DFT results

Task: estimate the optB88-vdW result for Bi substituting for Zn in Li3Zn (Fm-3m) (1 in 8).
Answer: N(E) within ~0.4 eV of E_F 0.401 states/eV per atom

Q: What does PBE give for the (11-20) surface of GaAlPSb (R3m) (8.2 Å film)?
A: The conduction band minimum below the vacuum level is 3.95 eV.

Q: What does PBE give for the neutral V_{Ti} defect in titanium zirconium nitride TiZrN2 (R-3m) (28-atom supercell)?
A: The N(E) within ~0.4 eV of E_F is 0.297 states/eV per atom.

Task: estimate the WC result for a (100)-oriented surface of lanthanum rhodium arsenide LaRh2As2 (P4/nmm) (film 6.5 angstroms in thickness) (remark: doubtful: it includes the strain energy of another functional's geometry).
Answer: surface energy γ 1.29 J/m^2

Task: estimate the PBE result for the (101) surface of rutile GeO2 (P42/mnm) (9.7 Å film) (remark: doubtful: it includes the strain energy of another functional's geometry).
Answer: surface energy γ 1.30 J/m^2

Q: What does PBE+D3 give for a (10-10)-oriented surface of indium aluminum sulfide InAlS3 (R-3) (film 5.5 angstroms in thickness)?
A: The conduction band minimum below the vacuum level is 4.67 eV.

Q: What does rSCAN give for the (110) surface of chalcopyrite AgGaS2 (I-42d) (8.2 Å film)?
A: The conduction band minimum below the vacuum level is 4.35 eV.

Q: What does PBE give for the Hf_{Nb} defect in niobium phosphide NbP (I41md) (1 of 18 replaced)?
A: The a is 3.349 Å, the c-axis length is 11.47 Å, the mean dopant–neighbour distance over the 6 closest atoms is 2.586 Å and the change in cell volume per atom is 0.742 %.

Q: What does MACE-MPA-0 (machine-learned potential) give for FeSi-type RhGe?
A: The formation energy is -0.53 eV per atom.
As measured, RhGe (Pnma) has a formation enthalpy of -110 kJ/mol (by direct synthesis calorimetry).

Task: estimate the r²SCAN result for the (11-20) surface of KO3Br (R3m) (8.9 Å film).
Answer: average nearest-neighbor distance ⟨d_NN⟩ 1.887 Å, distance between the top and bottom atomic planes of the slab 7.880 Å and min. internuclear distance 1.658 Å

Task: estimate the PBEsol result for the strontium calcium lead oxide Sr2CaPbO (P4/mmm) (remark: doubtful: the cell and its end members may not have kept one structure).
Answer: energy of mixing ΔE_mix (reference states: Sr3PbO and Ca3PbO, both in space group Pm-3m) 18.75 meV/atom

Task: estimate the PBEsol result for the neutral V_{N} defect (next to 1 Ge, 2 Si and 1 Zr) in ZrSnGeSi3N8 (R3m) (28-atom supercell).
Answer: net spin magnetisation per cell 0.998 μ_B and highest spin moment of any atom 0.216 μ_B

Task: estimate the PBEsol result for the Mn_{Mg} defect (4-fold site) in intermetallic Mg2AuZnSn2 (R3m) (1 of 8 replaced) (remark: doubtful).
Answer: substitution energy 1.28 eV

Task: estimate the PBE result for a (010)-oriented surface of nickel germanide NiGe (Pmmn) (film 5.0 angstroms in thickness).
Answer: surface energy γ 1.09 J/m^2

Task: estimate the MACE-MPA-0 (machine-learned potential) result for a neutral C vacancy (site 1 of 2) in C (R-3m) (36-atom cell, from the pure elements) (remark: doubtful: it includes the strain energy of another functional's geometry).
Answer: ΔE_f 7.08 eV

Q: What does PBEsol give for a (11-20)-oriented surface of hafnium molybdenum nitride HfMoN2 (P-6m2) (film 10.8 angstroms in thickness)?
A: The surface energy γ is 1.65 J/m^2.